First-principles data

We ran r²SCAN on rhombohedral Y2Al2Se in No. 166 and found that its E_f is -1.13 eV atom⁻¹.
When orthorhombic Ca2RuIrGaSi in No. 25 is calculated with GGA-PBEsol, the N(E) within ~0.4 eV of EF is 0.397 states/eV per atom, the frequency of the highest optical mode at Γ in the computed cell is 385.4 cm⁻¹ and the formation energy referenced to the P4mm phases of Ca2Ir2GaSi and Ca2Ru2GaSi is -23.45 meV per atom.
When tetragonal V3Ta5 in No. 123 is calculated with PET-OMat-S (machine-learned potential), the volume per atom is 16.5 Å³/atom.
When ZnBiI in Cmcm (-0.8% uniaxial strain along [001]) is calculated with r²SCAN+D3(BJ), the theoretical E_gap is 0.26 eV.
When K2TlGaSe6 in Cm is calculated with PET-OMat-S (machine-learned potential), the lowest optical-branch frequency at the BZ center (negative for an imaginary mode) is 27.00 cm⁻¹.
We ran MACE-MPA-0 (machine-learned potential) on Hf2Au3Zn in P4mm and found that its elastic tensor component C11 is 127.6 GPa, its elastic tensor component C12 is 134.9 GPa, its elastic tensor component C13 is 123.3 GPa, its elastic tensor component C33 is 193.7 GPa and its elastic tensor component C44 is 19.87 GPa.
When RbKSSe in P3m1 is calculated with AFQMC, the crystal binding energy relative to isolated atoms is 2.910 eV atom⁻¹.
We ran HSE on chalcopyrite AgInS2 in I-42d and found that its theoretical Eg^dir is 1.494 eV. When it is measured, the band gap is 1.87 eV (chalcopyrite, 300 K).
When orthorhombic Nb3Mn in No. 65 is calculated with GGA-PBEsol, the volume per atom is 15.8 Å³/atom.
We ran HSE on tetragonal Ba2VO4 in No. 139 and found that its E_f is -2.82 eV atom⁻¹.
When cubic Ba4Au4BiSb3 in No. 215 is calculated with HSE, the volume per atom is 32.4 Å³/atom.
When monoclinic magnesium metavanadate (MgV2O6) in No. 12 (uniaxial ε_[100] = -3.6%, ε⊥ = 0) is calculated with r²SCAN, the orientationally averaged refractive index in the long-wavelength limit is 1.998.
When rhombohedral cuprous hexafluoroantimonate (CuSbF6) in No. 148 is calculated with rVV10, the N(E) within ~0.2 eV of EF is 0.308 states/eV per atom, the spin polarisation of the electronic states near the Fermi level is -76.90 % and the largest on-site spin moment is 0.183 μ_B.
We ran r²SCAN+D3(BJ) on orthorhombic Li2H4O2BrI in No. 25 (+0.5% strain applied along the [001] axis) (remark: without LO-TO splitting) and found that its top zone-centre optical mode is 3587 cm⁻¹.
When tetragonal Sc2NbZn in No. 123 is calculated with PET-MAD-S 1.6 (machine-learned potential), the volume per atom is 19.6 Å³/atom.
When In2TlAl2Sb5 in Imm2 (at 1.5 GPa) is calculated with GGA-PBEsol (remark: without LO-TO splitting), the top zone-centre optical mode is 316 cm⁻¹.
When rhombohedral CoAgCu3 in No. 160 is calculated with MACE-MPA-0 (machine-learned potential), the Voigt–Reuss–Hill shear modulus is 47.04 GPa, the Hill-averaged Young's modulus is 125.8 GPa, the elastic tensor component C11 is 220.4 GPa, the elastic tensor component C12 is 109.1 GPa, the elastic tensor component C13 is 71.28 GPa and the elastic tensor component C33 is 215.8 GPa.
When tetragonal Ca2GeTe2F2 in No. 115 is calculated with PET-MAD-S 1.6 (machine-learned potential) (remark: doubtful: the cell is unstable against strain in DFT), the elastic tensor component C11 is 86.59 GPa, the elastic tensor component C12 is 22.36 GPa, the elastic tensor component C13 is 34.67 GPa, the elastic tensor component C33 is 81.52 GPa and the elastic tensor component C44 is -379.7 GPa.
We ran HSE on rhombohedral Tl3VSeS3 in No. 160 and found that its theoretical E_gap is 2.55 eV.
We ran GGA-PBEsol on Ca6ZrSe8 in Fm-3m (-1.5% biaxial strain in the (001) plane) and found that its lowest optical-branch frequency at the BZ center (negative for an imaginary mode) is 70.81 cm⁻¹.
We ran HSE on CdHg4S5 in Imm2 and found that its theoretical E_gap is 0.70 eV.
We ran BLYP on monoclinic cadmium carbodiimide (CdCN2) in No. 12 and found that its volume per atom is 14.4 Å³/atom. Experimentally, CdCN2 (R-3m) has a volume of 13.10 Å³/atom (diffraction).
We ran HSE on trigonal La6Cu2SiGeSe14 in No. 143 and found that its frequency of the highest optical mode at Γ in the computed cell is 445.0 cm⁻¹ and its formation energy referenced to the P63 phases of La3CuSiSe7 and La3CuGeSe7 is 0.147 meV per atom.
We ran rigid-ion Morse (force field) on CaMgO2 in Pmmn (+0.8% biaxial strain in the (001) plane) and found that its E_strained − E_unstrained is 1.188 meV per atom and its average in-plane stress (tensile positive) is 2.019 GPa.